[TPSS] CdMg3O4 (P-4m2) (remark: doubtful: it includes the strain energy of another functional's geometry): formation energy from the elements = -2.2 eV per atom
[mBEEF] InNb3 (P63/mmc): cell volume per atom = 19 A^3/atom [experiment: InNb3 (Pm-3n): volume = 18.64 Å³/atom (diffraction)]
[HSE06 hybrid DFT] Al3BN4 (P-43m): theoretical band gap = 4.6 eV
[MS2] N2Sc3Sn2Ti (P3m1): formation energy from the elements = -1.3 eV per atom
[r2SCAN meta-GGA] MoVC (I-42d): formation energy from the elements = -0.3 eV per atom
[DFT (PBEsol)] face-centered cubic Pt, (111) plane strained biaxially by +1.5%: cell volume per atom = 15 A^3/atom [experiment: unstrained Pt (Fm-3m): volume = 15.09 Å³/atom (diffraction)]
[HSE06 hybrid DFT] AsCsHK (P3m1): theoretical minimum direct energy gap = 1.700 eV
[PET-MAD-S 1.6 (machine-learned potential)] CuInLaSr (F-43m): polycrystalline longitudinal sound velocity = 3.246 km s⁻¹, S-wave velocity of the polycrystalline material = 1.669 km s⁻¹, Debye temperature Θ_D from the average sound velocity = 182.2 K
[HSE06 hybrid DFT] GaMg2 (P4/nmm), same cell size and shape as Mg2Si: theoretical band gap = 0.0 eV
[MS-PBEl] C6Ge5Si3 (Cm) (remark: doubtful: it includes the strain energy of another functional's geometry): formation energy from the elements = 0.4 eV per atom
[optB88-vdW] Ge2Pb2STe3 (R3m): theoretical minimum direct energy gap = 0.875 eV
[DFT (PBEsol)] Al2GaN3 (P63mc), (0001) plane strained biaxially by +1%, remaining dimensions unchanged: theoretical band gap = 3.1 eV [experiment: Al2GaN3 (alloy, P63mc): band gap = 4.87 eV (film, optical transmittance and reflectance)]
[GAM] CdHg2S3TeZn (Amm2) (remark: doubtful: the gap is so narrow that the bands may be crossed or inverted): theoretical band gap = 0.1 eV
[DFT (PBEsol)] CaF6Ge (Fm-3m), at 4 gigapascals: total (electronic + ionic) dielectric constant = 5
[AM05] CuHfInMg (Imm2): density of states within about 0.4 eV of the Fermi energy = 0.384 states/eV per atom
[r2SCAN meta-GGA] YOF (P4/nmm): mean high-frequency relative permittivity = 3.715, orientationally averaged refractive index in the long-wavelength limit = 1.927, optical birefringence (extraordinary minus ordinary) = -0.047 [experiment: YOF (orthorhombic): refractive index = 1.76 (at 589 nm)]